Computed values

According to SevenNet-l3i5 (machine-learned potential), ScIn<sub>3</sub>O<sub>6</sub> [P-6m2] has a formation energy of -1.99 eV per atom. At the MS-B86bl level, NaYW<sub>2</sub>O<sub>8</sub> [I-4] (remark: doubtful) shows a mean electron effective mass of 2.01 electron masses. According to r2SCAN+SOC, AgTlS<sub>2</sub> [P-4m2] has a formation energy of -0.23 eV per atom. According to DFT-r2SCAN, TiGeO<sub>4</sub> [Cmmm] (-1.5% uniaxial strain along [001]) (remark: without LO-TO splitting) has a highest zone-center phonon frequency of 829 cm⁻¹. At the DFT-HSE06 level, triclinic BiLi2RbBr3Cl3 [P1] (remark: doubtful: it includes the strain energy of another functional's geometry) shows an energy of mixing from RbLi2BiCl6 and RbLi2BiBr6 in the R-3 structure of -0.135 meV/atom. At the DFT (LDA) level, SrTa<sub>2</sub>Pt<sub>2</sub> [I4/mmm] shows a density of states within about 0.2 eV of the Fermi level of 0.767 states/eV per atom. According to LAK, LaSi2Sb [P4/mmm] (remark: doubtful) has a density of states within about 0.4 eV of the Fermi level of 0.513 states/eV per atom. At the CAM-B3LYP level, HP3-silicon(IV) sulfide shows a calculated band gap of 6.98 eV. According to HSE03, ordered PbS<sub>0.5</sub>Se<sub>0.5</sub> [I4<sub>1</sub>/amd] (at 2 GPa) has a calculated smallest direct gap of 0.545 eV. As measured, PbS0.5Se0.5 (alloy, Fm-3m) at ambient pressure has a band gap of 0.33 eV (300 K). At the DFT-PBEsol level, Ba<sub>2</sub>MgIn<sub>3</sub> [Cm] (-1.5% biaxial strain in the (001) plane) shows a density of states within about 0.2 eV of the Fermi level of 0.570 states/eV per atom, an energy relative to the unstrained cell of 3.127 meV/atom and a mean in-plane stress, positive in tension of -1.119 GPa. According to DFT-HSE06, Fr2LuAgBr6 [Fm-3m] (+1.5% uniaxial strain along [110]) has a calculated smallest direct gap of 4.583 eV. According to SevenNet-l3i5 (machine-learned potential), ordered In<sub>0.8</sub>Al<sub>0.2</sub>N [Imm2] (+1.2% uniaxial strain along [010]) has a lowest optical phonon at the zone centre (negative if imaginary) of 79.12 cm⁻¹. According to DFT-HSE06, Hf<sub>3</sub>S [R-3c] has a density of states within about 0.2 eV of the Fermi level of 0.425 states/eV per atom. According to PBEsol+SOC, silver indium ditelluride [P-4m2] (remark: doubtful: it includes the strain energy of another functional's geometry) has an energy relative to the I-42d structure of 8.75 meV/atom. At the DFT-r2SCAN level, ordered In<sub>0.5</sub>Al<sub>0.5</sub>Ag<sub>3</sub> [P-6m2] shows a resistivity from phonons at 300 K (in the basal plane) of 7.617 μΩ cm, a resistivity from phonons at 300 K (along c) of 5.780 μΩ cm, an electron-phonon coupling constant λ of 0.366 and an electrons' mean free path at 300 K of 15.08 nm. According to DFT-PBEsol, Cu2ZnSiS4 [Pc] (+2.4% biaxial strain in the (100) plane) has an energy relative to the unstrained cell of 8.409 meV/atom and a mean in-plane stress, positive in tension of 3.135 GPa.